- SrBe2PAs (space group I4mm), (100) surface, 5.6 Å film: HSE06 hybrid DFT (remark: doubtful: the cells may differ in a second way, such as a distortion that only some of them made, so their differences needn't come from the stated change) calculated min. direct gap 0.337 eV
- barium strontium cadmium arsenide BaSrCdAs₂ (space group Cmc2₁, No. 36): GW (G₀W₀@r2SCAN) calculated min. direct gap 1.242 eV
- rubidium silver chloride Rb₂AgCl₇ (space group C2/m, No. 12), (100)-oriented surface, film 10.0 angstroms in thickness: r2SCAN+rVV10 calculated min. direct gap 1.002 eV
- K2SbBr5 (space group C2), (100) surface, 11.8 Å film: HISS calculated min. direct gap 3.368 eV
- HfPt2S6 (space group R-3): HSE06+D3 calculated min. direct gap 2.357 eV
- ordered Mg₀.₅Cd₀.₅Se(010) (space group Cm, No. 8), film 10.6 angstroms in thickness: HSE06 hybrid DFT calculated min. direct gap 2.839 eV
- CaZnSbH(112̄0) (space group R3̄m, No. 166), film 4.3 angstroms in thickness: HISS+SOC calculated min. direct gap 2.629 eV
- potassium thallium chloride KTlCl₄ (space group I4₁/a, No. 88), (001)-oriented surface, film 15.1 angstroms in thickness: HSE06 hybrid DFT calculated min. direct gap 3.979 eV
- disodium chromate (space group I4̄2m, No. 121): DFT (PBEsol) calculated min. direct gap 3.011 eV
- GeHfO₃ (space group R3m, No. 160): HSE06 hybrid DFT calculated min. direct gap 4.798 eV, directionally averaged hole effective mass (harmonic mean) 1.518 m_0
- dilithium peroxide(001) (space group Pnma, No. 62), film 15.4 angstroms in thickness: HISS calculated min. direct gap 4.832 eV [expt.: bulk LiO (P63/mmc): optical gap = 3.0 eV (powder, 295 K, UV/Vis diffuse reflectance)]
- β-CsBiS2 (space group P21/c), (001) surface, 10.8 Å film: r2SCAN+SOC calculated min. direct gap 1.932 eV [expt.: bulk CsBiS2 (β, CsSbS2 type, P21/c): band gap = 1.43 eV]
- ordered In₀.₂₅Al₀.₇₅P₀.₅As₀.₅(010) (space group Cm, No. 8), film 8.0 angstroms in thickness: N12-SX calculated min. direct gap 2.246 eV
- Al₂S₂Se (space group C2/m, No. 12): HISS calculated min. direct gap 3.600 eV, directionally averaged hole effective mass (harmonic mean) 0.605 m_0
- lanthanum titanium trioxide (space group C2/m, No. 12): HSE06 hybrid DFT (remark: doubtful) calculated min. direct gap 0.493 eV [expt.: LaTiO3 (Pnma): band gap = 0.2 eV (300 K, optical conductivity)]
- SnHgS2 (space group P-3m1), (11-20) surface, 3.6 Å film: DFT (PBEsol) calculated min. direct gap 0.990 eV
- Nb₃TeI₇ (space group P3m1, No. 156), nanosheet, 3L: rev-vdW-DF2 (remark: doubtful: the gap is so narrow that the bands may be crossed or inverted) calculated min. direct gap 0.083 eV
- ZrPtSe2Te2 (space group Cm), sheet, 1 layer: DFT-LDA calculated min. direct gap 0.552 eV
- cesium mercury thallium chloride CsHgTlCl₆ (space group P312, No. 149), (112̄0)-oriented surface, film 3.4 angstroms in thickness: rev-vdW-DF2 calculated min. direct gap 2.955 eV
- InBr3 (space group C2/m): GW (G₀W₀@PBEsol) calculated min. direct gap 4.398 eV
- gold bismuth oxide AuBiO₂, (001) thin film, slab thickness of about 12 Å, surface indexed in the ordered cell: HISS calculated min. direct gap 3.012 eV
- cesium lead zinc sulfide Cs₂PbZn₂S₄ (space group C2/m, No. 12): DFT (PBEsol) calculated min. direct gap 1.775 eV
- MoGe₂O₆(001) (space group C2/c, No. 15), film 5.3 angstroms in thickness: HSE06 hybrid DFT calculated min. direct gap 2.959 eV, maximum spin magnetic moment on a single atom 0.000 μ_B
- ordered Ga₀.₅Al₀.₅Sb(100) (space group Pmn2₁, No. 31), film 13.0 angstroms in thickness: r2SCAN meta-GGA calculated min. direct gap 1.440 eV